DFT results

## orthorhombic BaK2SiO4 (Pmn21, No. 31)
r2SCAN meta-GGA results
mean atomic volume: 17.0 A^3/atom

## SrCoGe2O6 (P63)
r²SCAN+U results
mean atomic volume: 12.9 A^3/atom

## hexagonal AuYH2 (P-6m2, No. 187)
DFT (PBE) results
mean atomic volume: 13.3 A^3/atom

## monoclinic SnMnO4 (P2/c, No. 13)
r²SCAN+U results
mean atomic volume: 10.5 A^3/atom

## rhombohedral Th2EuCaP4 (R-3m, No. 166)
r2SCAN meta-GGA results
mean atomic volume: 25.9 A^3/atom

## orthorhombic Cs2KOsO6 (Imm2, No. 44)
r2SCAN meta-GGA results
mean atomic volume: 19.0 A^3/atom

## monoclinic Ti2Fe2Ca4O11 (Cc, No. 9)
r2SCAN meta-GGA results
mean atomic volume: 11.8 A^3/atom

## monoclinic CrMgCs2Cl6 (C2/m, No. 12)
r²SCAN+U+rVV10 results
mean atomic volume: 27.5 A^3/atom

## orthorhombic PtK2S2 (Immm, No. 71)
r²SCAN+rVV10 results
mean atomic volume: 23.6 A^3/atom
experiment: volume = 23.82 Å³/atom (diffraction)

## Li2CO3 (Cmc21)
HSE06 hybrid DFT results
mean atomic volume: 9.5 A^3/atom
experiment: Li2CO3 (C2/c): volume = 9.74 Å³/atom (diffraction)

## Ag2CuMnO4 (C2/m)
r²SCAN+U results
mean atomic volume: 12.1 A^3/atom

## tetragonal YbBrF (P4/nmm, No. 129)
r²SCAN+D4 results
mean atomic volume: 19.9 A^3/atom

## K2HfF6 (P4/mnc)
r²SCAN+rVV10 results
mean atomic volume: 17.3 A^3/atom

## orthorhombic PbScNa (Pnma, No. 62)
r2SCAN meta-GGA results
mean atomic volume: 28.3 A^3/atom

## trigonal SrNa2Se2 (P-3m1, No. 164)
r²SCAN+rVV10 results
mean atomic volume: 27.3 A^3/atom

## K3Bi2O2F5 (Cmc21)
r2SCAN meta-GGA results
mean atomic volume: 19.1 A^3/atom